When Ca3AlSb3 (Pnma) is measured, the bulk modulus is 39.1 GPa (speed of sound).
Task: estimate the r2SCAN+rVV10 result for Ca₃AlSb₃ [#62].
Answer: bulk elastic modulus 43 GPa

Task: estimate the r2SCAN+rVV10 result for Lu₂PtTe₂ [#166].
Answer: bulk elastic modulus 32 GPa

Q: What does r2SCAN meta-GGA give for Al₂SiSe [#122]?
A: The bulk elastic modulus is 65 GPa.

Task: estimate the r2SCAN+rVV10 result for ThAsS [P4/nmm].
Answer: bulk elastic modulus 107 GPa

Task: estimate the r2SCAN meta-GGA result for Ta₄Fe₅Sb₄ [#215].
Answer: bulk elastic modulus 189 GPa

Q: What does r2SCAN+rVV10 give for Tl₉BiTe₆ [#87]?
A: The bulk elastic modulus is 30 GPa.

Q: What does r2SCAN+rVV10 give for AlZr₄S₈ [#216]?
A: The bulk elastic modulus is 66 GPa.

Q: What does r2SCAN meta-GGA give for CrMnSi₄ [#180]?
A: The bulk elastic modulus is 203 GPa.

Task: estimate the r2SCAN+U result for BiCuO₂ [#61].
Answer: bulk elastic modulus 37 GPa

Task: estimate the r2SCAN meta-GGA result for MgAu2O4 [P21/c].
Answer: bulk elastic modulus 93 GPa

Task: estimate the r2SCAN meta-GGA result for AcVO₃ [#221].
Answer: bulk elastic modulus 193 GPa

Task: estimate the r2SCAN meta-GGA result for TiMoRuTe [#129].
Answer: bulk elastic modulus 200 GPa

Measurements on SrSiO3 (Pm-3m) find a bulk modulus of 211 GPa (diamond-anvil cell P-V data).
Q: What does r2SCAN meta-GGA give for δ-SrSiO₃?
A: The bulk elastic modulus is 74 GPa.

Q: What does DFT (PBEsol) give for CdIn [I41md]?
A: The bulk elastic modulus is 45 GPa.

Q: What does r2SCAN+D4 give for NbSiTe [#129]?
A: The bulk elastic modulus is 54 GPa.

Task: estimate the r2SCAN+rVV10 result for CsGa2SbTe2 [P-4m2].
Answer: bulk elastic modulus 33 GPa

Task: estimate the r2SCAN+rVV10 result for MgSn₂S₄ [#227].
Answer: bulk elastic modulus 60 GPa

Task: estimate the r2SCAN+rVV10 result for Zn₄Sn₂SeS₃Cl₈ [#6].
Answer: bulk elastic modulus 22 GPa

Task: estimate the r2SCAN meta-GGA result for MnFeSi₂ [#4].
Answer: bulk elastic modulus 192 GPa

Task: estimate the r2SCAN+rVV10 result for Cs₈AuTl₆In₅ [#176].
Answer: bulk elastic modulus 13 GPa

Q: What does r2SCAN meta-GGA give for Ru₂ZnB [#187]?
A: The bulk elastic modulus is 233 GPa.

Task: estimate the r2SCAN+U result for CuMgTiO₄ [#74].
Answer: bulk elastic modulus 161 GPa

Q: What does r2SCAN meta-GGA give for Ca2PtO4 [Pbca]?
A: The bulk elastic modulus is 137 GPa.

Task: estimate the r2SCAN meta-GGA result for Fe2Co7Al2B8 [I-4m2].
Answer: bulk elastic modulus 254 GPa

Task: estimate the r2SCAN meta-GGA result for Nb₂OF₄ [#229].
Answer: bulk elastic modulus 111 GPa

Task: estimate the r2SCAN meta-GGA result for Li₃CaMgGe₄ [#38].
Answer: bulk elastic modulus 40 GPa

Task: estimate the r2SCAN+rVV10 result for InTaS₃ [#62].
Answer: bulk elastic modulus 28 GPa

In experiments on TiO2 (rutile, P42/mnm), the bulk modulus is 213.6 GPa (single crystal, 298 K, isothermal, ultrasonic).
Task: estimate the r2SCAN meta-GGA result for hollandite TiO2 [I4/m].
Answer: bulk elastic modulus 110 GPa

Task: estimate the r2SCAN meta-GGA result for Fe₃Ni₂Pd₆Si₂ [#217].
Answer: bulk elastic modulus 191 GPa

Task: estimate the r2SCAN meta-GGA result for LiZr₃C₂ON [#123].
Answer: bulk elastic modulus 209 GPa

Q: What does r2SCAN+rVV10 give for Cs₃BiTe₃ [#62]?
A: The bulk elastic modulus is 12 GPa.

Task: estimate the DFT (PBEsol) result for BaBeGe [#194].
Answer: bulk elastic modulus 49 GPa